DFT results

formula; space group; system; theory; remark; result; lab value
MoZrLi₂O₆; R3̄; (112̄0) surface plane, 5.1 Å thick film; DFT-LDA; -; electron affinity 3.81 eV; -
ordered W₀.₅Mo₀.₅Se₁.₅Te₀.₅; P3m1; V_Te⁰ defect, 24-site supercell, all Δμ = 0 relative to the elemental phases; SevenNet-0+D3(BJ) (machine-learned potential); -; formation energy 2.05 eV; -
Sb4S3Te3; -; neutral Te vacancy (site 2 of 3) in a sheet, 20-atom cell; r2SCAN meta-GGA; doubtful; ionization potential 4.75 eV; -
zinc-blende SiGe; F-43m; (110) surface, 21.5 Å film, hydrogen-capped; DFT-LDA; doubtful: it includes the strain energy of another functional's geometry; surface energy relative to the bulk and H2 molecules 0.118 J/m²; -
rock-salt InAs; Fm-3m; (001) surface, 17.3 Å film; DFT (PBE); -; density of states within about 0.2 eV of the Fermi level 0.612 states/eV per atom; -
perovskite calcium manganite; Pnma; -; DFT (PBE); not the ground state; volume 10.6 Å³/atom; -
wurtzite aluminum phosphide; -; (112̄0) surface plane, 9.7 Å thick film; PET-OMat-S (machine-learned potential); -; surface energy 0.80 J/m2; -
RhTi; P6̄m2; (112̄0) surface plane, 5.7 Å thick film; WC; -; density of states within about 0.2 eV of the Fermi level 1.048 states/eV per atom; -
AgW₃; Pm3̄m; (1 1 1) surface plane, 9.2 Å thick film; WC; -; calculated band gap 0.00 eV; -
Al₅Ta₃; P4/mmm; -; DFT (PBEsol); -; density of states within about 0.4 eV of the Fermi level 0.440 states/eV per atom; -
Tl₃Cl₂I; P6̄m2; -; DFT (PBE); -; electron effective mass 0.27 m_e; -
SnGeSi; Cm; (0 1 0) surface plane, H-terminated 4.2 Å slab; revPBE+D3(BJ); -; electron affinity 2.98 eV; -
In3GaAs4; Amm2; neutral As vacancy (next to 1 Ga and 3 In), 32-atom cell; PW91; -; "calculated widest gap near the Fermi level 0.284 eV; calculated gap between filled and empty levels 0.000 eV"; undoped In3GaAs4 (alloy, F-43m): band gap 0.57 eV (13 K, photoluminescence)
kyanite (Al₂SiO₅); -; V_Al⁰ defect (site 4 of 4), 32-site supercell, all Δμ = 0 relative to the elemental phases; r2SCAN+D4; doubtful: it includes the strain energy of another functional's geometry; formation energy 13.18 eV; -
gold; Fm3̄m; (0 0 1) surface plane, 12.2 Å thick film; RPBE; -; work function 4.88 eV; work function 5.47 eV (fcc, single crystal, (001) face)
NiTiHf₂Si₄; Pm; -; r2SCAN meta-GGA; -; formation energy -0.55 eV/atom; -